Calculated properties

| compound | space group | case | method | remark | result | experiment |
|---|---|---|---|---|---|---|
| tetragonal PbGeC₂ | P4̄m2, #115 | neutral C vacancy, 32-site supercell | DFT-PBEsol | - | calculated widest gap in the density of states around E_F 0.278 eV; calculated energy gap between occupied and unoccupied states 0.000 eV | - |
| tetragonal Rb₂Hf₂O₅ | P4/mmm, #123 | - | DFT-PBE | - | calculated widest gap in the density of states around E_F 1.947 eV; calculated energy gap between occupied and unoccupied states 1.947 eV | - |
| wurtzite AlN | P63mc | (10-10) surface, 8.1 Å film | HSE06@PBE | - | calculated minimum direct band gap 3.809 eV | bulk AlN (adamantine, P63mc): band gap 6.2 eV (300 K) |
| orthorhombic Zr₂PtNi | Amm2, #38 | - | DFT-PBEsol | - | length of lattice vector a 4.136 Å; cell parameter along the b axis 3.370 Å; c 10.08 Å; ρ 10.31 g cm⁻³; mean NN distance 2.696 Å; shortest interatomic distance 2.680 Å | - |
| wurtzite LiBr(101̄0) | P6₃mc, #186 | 14.3 Å thick film | DFT-HSE06 | - | valence band maximum below the vacuum level 7.95 eV | - |
| monoclinic Cs₄PdNiSb₄(010) | C2/m, #12 | 15.1 Å thick film | DFT-PBE | doubtful: the cells may differ in a second way, such as a distortion that only some of them made, so their differences needn't come from the stated change | calculated minimum direct band gap 0.489 eV | - |
| Cs2SnI6 | Fm-3m | - | DFT-PBEsol | - | length of lattice vector a 11.55 Å; ρ 4.943 g cm⁻³; mean NN distance 3.141 Å; mean nearest-neighbour (NN) distance of cesium for a coordination number of 12 4.083 Å | a = 11.642 Å (cubic K2PtCl6 type, 300 K, powder XRD) |
| monoclinic Hf₄PdCd(100) | C2/m, #12 | 17.8 Å thick film | DFT-r2SCAN | - | mean density of states in a window of roughly ±0.2 eV centred on E_F 0.999 states/eV per atom | - |
| GaAl2As3 | Imm2 | (010) surface, 12.1 Å film | DFT-r2SCAN | - | valence band maximum below the vacuum level 5.42 eV | - |
| orthorhombic MoPt₂(001) | Immm, #71 | 4.1 Å thick film | r²SCAN+rVV10 | - | calculated band gap E_g 0.00 eV | - |
| CdI2-type MgBr₂ | P3̄m1, #164 | two-dimensional (2D) nanosheet, 1-layer | DFT-PBE | - | E_vac − E_CBM 2.47 eV | - |
| FeB-type TiSi(100) | - | 6.5 Å thick film | PW91 | - | work function Φ 2.90 eV | - |
| Zr2TaC2N | I4/mmm | Ti substituting for Zr, 1 in 10 | AM05 | - | mean density of states in a window of roughly ±0.4 eV centred on E_F 0.294 states/eV per atom | - |
| cinnabar CdTe | - | Te-site As, substitution level 1/12 | DFT-PBEsol | doubtful | substitutional energy 1.10 eV | - |
| Th2O2SeS | P4mm | - | DFT-r2SCAN | - | direction-averaged optical dielectric constant 7.093; mean long-wavelength refractive index 2.663 | - |
| hexagonal CaFCl(112̄0) | P6₃/mmc, #194 | 9.8 Å thick film | DFT-PBE | - | specific surface energy 0.51 J/m² | - |
| La3ScO6 | R3 | - | DFT-r2SCAN | doubtful: it includes the strain energy of another functional's geometry | formation energy from the elements -3.72 eV per atom | - |
| monoclinic ordered Zr₀.₅Ti₀.₅Si(010) | P2₁/m, #11 | 7.4 Å thick film | DFT (LDA) | - | mean density of states in a window of roughly ±0.2 eV centred on E_F 0.597 states/eV per atom | - |
| orthorhombic ordered Cd₀.₅Hg₀.₅S₀.₅Te₀.₅ | Pmm2, #25 | - | PW91 | doubtful | G_H 11.77 GPa; Hill-averaged Young's modulus 32.24 GPa; ν_H 0.370 | - |
| GdFeO3-type SrRuO₃ | - | - | DFT-PBEsol | - | mean density of states in a window of roughly ±0.4 eV centred on E_F 0.830 states/eV per atom | - |
| hexagonal Zr₄ZnGeC₂ | P6̄m2, #187 | neutral Zn vacancy, 32-atom supercell, elemental reference states | DFT-PBEsol | doubtful: it includes the strain energy of another functional's geometry | ΔE_f 1.61 eV | - |
| orthorhombic Co₄Pt₃Pd | Pmmm, #47 | Pt-site Al (site 3 of 3), 8.33% Al doping | DFT-PBEsol | - | length of lattice vector a 2.637 Å; cell parameter along the b axis 5.283 Å; c 7.341 Å; average of the 12 shortest interatomic distances from the doping site 2.611 Å; change in cell volume per atom -0.466 % | - |
| anti-K2NiF4-type Ca₄Bi₂O | - | - | PBEsol+D3(BJ) | - | hole effective mass m_h* harmonically averaged over directions 0.167 m0 | - |
| monoclinic Ba₂LaTaO₆(010) | C2/m, #12 | 6.1 Å thick film | DFT-PBEsol | - | E_vac − E_CBM 2.30 eV | - |